Q: What does HSE06 give for double perovskite Ba$_2$MnMoO$_6$?
A: The calculated minimum vertical gap between the valence and conduction bands is 2.48 eV, the volumetric mass density is 6.34 g/cc and the energy relative to the most stable decomposition products is -28 meV per atom.

Task: estimate the r²SCAN+rVV10 result for tetragonal TlCu$_2$Te$_2$ in I4/mmm, #139.
Answer: volume 24.3 Å3/atom

Q: What does HSE06 give for tetragonal K$_2$BaNb$_2$O$_7$ in I4/mmm, #139?
A: The calculated energy band gap is 2.87 eV.

Q: What does r2SCAN give for a (01-12)-oriented surface of rhombohedral Mn$_{12}$Ge$_5$ in R32, #155 (remark: on the first side of (01−12), with the saddle 0.25 eV below the gas)?
A: The r2SCAN H$_2$O(g) dissociative chemisorption barrier is 0.00 eV.

Q: What does r2SCAN give for Pb as a dilute alloying solute in tungsten (W)?
A: The enthalpy of solution of Pb substituting for W is 3.54 eV, the E$_{sol}$(Pb_W) at the solubility limit is 3.54 eV and the relaxation volume of Pb on the W site is 5.7 Å3.

Task: estimate the r2SCAN result for tetragonal Tb$_5$Au$_2$Bi in I4/mcm, #140.
Answer: bulk elastic modulus 66 GPa

Q: What does r2SCAN give for the (111) surface of Sm2Pd5Cu5 in Pmmm?
A: The surface energy is 1.57 J/m2.

Task: estimate the r²SCAN+rVV10 result for chalcostibite CuSbS2 in Pnma.
Answer: ΔE$_f$ -0.33 eV atom⁻¹
Measurements on it find a formation enthalpy of -119 kJ/mol (298 K, EMF).

Task: estimate the r²SCAN+rVV10 result for a (10-14)-oriented surface of rhombohedral sodium bismuth sulfide (NaBiS$_2$) in R-3m, #166.
Answer: ionisation energy 5.02 eV

Q: What does r2SCAN give for orthorhombic ZnIn$_2$GeN$_4$ in Pmn2$_1$, #31?
A: The calculated energy band gap is 0.93 eV.

Task: estimate the HSE06 result for tetragonal AgCuIn$_2$Se$_4$ in I-4, #82.
Answer: calculated energy band gap 0.82 eV
Measurements on AgCuIn2Se4 (alloy, I-42d) find a band gap of 1.09 eV (film, 300 K, optical transmission).

Task: estimate the r2SCAN result for hexagonal magnesium metal (Mg) in P6$_3$/mmc, #194 (ISPIN = 1).
Answer: ΔE$_f$ 0.09 eV atom⁻¹